Computed values

Task: estimate the PBEsol result for a neutral Ti vacancy in InTiF4 (space group P-43m) (24-atom cell) (remark: doubtful).
Answer: largest single-site spin moment (m$_{max}$) 0.000 Bohr magnetons

Task: estimate the PBE result for a (010)-oriented W$_{2}$GeSi$_{3}$ surface (space group Amm2, orthorhombic) (9.1 Å slab).
Answer: work function φ 4.38 eV

Task: estimate the LDA result for In substituting for Hg in defect chalcopyrite HgGa2S4 (space group I-4) (1 in 5).
Answer: theoretical widest band gap in the vicinity of the Fermi level 1.227 eV and theoretical energy gap between occupied and unoccupied states 0.000 eV
As measured, undoped HgGa2S4 (I-4) has a band gap of 2.84 eV (300 K, same data interpreted as direct gap, unpolarized, optical measurements).

Task: estimate the PBE result for a neutral Zn interstitial in Mg3ZnS4 (space group Pm-3m) (32-atom cell, from the pure elements).
Answer: ΔE$_{f}$ 2.04 eV

Q: What does LDA give for the (110) surface of Si (space group Ia-3) (9.4 Å film, hydrogen-capped)?
A: The theoretical smallest direct gap is 0.520 eV.
Experimentally, bulk Si (Ia-3) has a band gap of 0.03 eV (far-infrared transmission).

Q: What does revPBE give for a neutral vacancy on the O sublattice in copper(I) oxide (space group Pn-3m, cubic) (in the oxygen-rich limit, using a cell of 48 atoms)?
A: The ΔE$_{f}$ is 1.84 eV.

Task: estimate the PBEsol result for the (001) surface of AgP2 (space group P21/c) (14.2 Å film).
Answer: surface energy 1.10 J m-2

Task: estimate the PBEsol result for a neutral vacancy on the As sublattice in molybdenum monoarsenide (space group P6$_{3}$/mmc, hexagonal) (32 atoms per supercell).
Answer: electronic DOS in a window of about ±0.4 eV centered on the Fermi energy 0.564 states/eV per atom

Q: What does PBEsol give for Al$_{3}$GaN$_{4}$ (space group Pm-3m, cubic)?
A: The ε(0) is 23.2.

Task: estimate the LDA result for an isolated sheet of NbSnPtSe$_{2}$S$_{4}$ (remark: doubtful).
Answer: electronic DOS in a window of about ±0.4 eV centered on the Fermi energy 0.386 states/eV per atom

Q: What does LDA give for a (110)-oriented LiAgF$_{2}$ surface (space group Pmn2$_{1}$, orthorhombic) (8.5 Å slab)?
A: The theoretical band gap E$_{g}$ is 1.64 eV.

Task: estimate the PBEsol result for HfTi$_{2}$Si$_{3}$O$_{12}$ (space group P1, triclinic).
Answer: average distance from Hf to its 4 nearest neighbors 1.933 Å

Q: What does PBE give for Ga4AlP5 (space group Imm2)?
A: The frequency of the lowest Γ-point optical mode (negative values denote imaginary frequencies) is 79.94 cm⁻¹.

Task: estimate the MACE-MPA-0 (machine-learned potential) result for a (010)-oriented PtPd$_{3}$Ni$_{2}$Si$_{3}$ surface (space group Amm2, orthorhombic) (21.1 Å slab).
Answer: surface energy 1.70 J m-2

Task: estimate the PBE result for a (110)-oriented RuRhCo$_{2}$ surface (space group P4/mmm, tetragonal) (7.4 Å slab).
Answer: surface energy 2.53 J m-2

Q: What does LDA give for a sheet of SiP (space group C2/m) (2 layers)?
A: The CBM depth below vacuum is 4.29 eV.

Q: What does r2SCAN give for a neutral Na vacancy in Na3OCl (space group Pm-3m) (35-atom cell)?
A: The net spin magnetic moment per cell is 1 Bohr magnetons and the largest single-site spin moment (m$_{max}$) is 0.308 Bohr magnetons.

Task: estimate the PBE+D3 result for neutral C at an interstitial site in In$_{3}$Te$_{4}$ (space group Fd-3m, cubic) (28 atoms per supercell) (remark: doubtful: the cells may differ in a second way, such as a distortion that only some of them made, so their differences needn't come from the stated change).
Answer: electronic DOS in a window of about ±0.4 eV centered on the Fermi energy 0.252 states/eV per atom

Task: estimate the PBEsol result for a (111)-oriented aluminum surface (7.0 Å slab).
Answer: theoretical band gap E$_{g}$ 0.00 eV
Experiment gives bulk Al (Fm-3m) a band gap of 0 eV (a metal, no gap).

Task: estimate the PBE result for an isolated sheet of NbSSe (remark: doubtful).
Answer: work function φ 5.99 eV

Q: What does PBE+D3(BJ) give for an isolated sheet of SnSSe (space group P2$_{1}$/m, monoclinic) (2L)?
A: The cleavage energy is 0.35 J m-2.

Q: What does SCAN give for a neutral N vacancy (next to 4 Ga) in Ga3AlN4 (space group Amm2) (32-atom cell) (remark: doubtful)?
A: The net spin magnetic moment per cell is 0.171 Bohr magnetons and the largest single-site spin moment (m$_{max}$) is 0.017 Bohr magnetons.

Task: estimate the LAK result for a (100)-oriented magnesium metasilicate surface (space group C2/m, monoclinic) (6.3 Å slab).
Answer: IP 8.13 eV

Q: What does PET-OMat-S (machine-learned potential) give for Si replacing Al in GaAlAs$_{2}$ (space group Pmn2$_{1}$, orthorhombic) (site fraction 1/8)?
A: The energy of substitution is 1.27 eV.

Task: estimate the PBEsol result for a (100)-oriented beta-InGaO$_{3}$ surface (19.1 Å slab).
Answer: CBM depth below vacuum 4.99 eV

Q: What does PBE give for HfZrNbN$_{3}$ (space group I4mm, tetragonal) (remark: doubtful)?
A: The electronic DOS in a window of about ±0.4 eV centered on the Fermi energy is 0.313 states/eV per atom.

Task: estimate the PBEsol result for an isolated sheet of HfSnSe$_{4}$.
Answer: electronic DOS in a window of about ±0.4 eV centered on the Fermi energy 0.224 states/eV per atom

Task: estimate the r2SCAN result for Zn$_{2}$SnGeN$_{4}$ (space group Pc, monoclinic).
Answer: directionally averaged hole effective mass (harmonic mean) 0.379 m0

Q: What does PBE+D3(BJ) give for Cl replacing Se in Hf$_{2}$SeTe$_{3}$ (space group P3m1, trigonal) (site fraction 1/4)?
A: The energy of substitution is -0.50 eV.

Task: estimate the LAK result for Hf$_{3}$Zr$_{2}$C$_{2}$N$_{3}$ (space group R3m, rhombohedral).
Answer: electronic DOS in a window of about ±0.4 eV centered on the Fermi energy 0.228 states/eV per atom

Task: estimate the MACE-MPA-0 (machine-learned potential) result for a (001)-oriented SnGeO$_{4}$ surface (space group P2/c, monoclinic) (7.6 Å slab).
Answer: surface energy 1.37 J m-2

Q: What does HSE06 give for a (010)-oriented Al$_{4}$PAsSb$_{2}$ surface (space group Cm, monoclinic) (4.1 Å slab)?
A: The IP is 5.96 eV.